First-principles data

Task: estimate the GGA-PBE result for wurtzite InN (P63mc) (+2.4% biaxial strain in the (0001) plane).
Answer: mean atomic volume 16.6 A^3/atom
In experiments on unstrained InN (P63mc), the volume is 15.39 Å³/atom (diffraction).

Q: What does r²SCAN give for beta-silver iodide (P63mc) (1 GPa)?
A: The lowest optical phonon frequency at Γ (imaginary shown as negative) is 14.15 1/cm.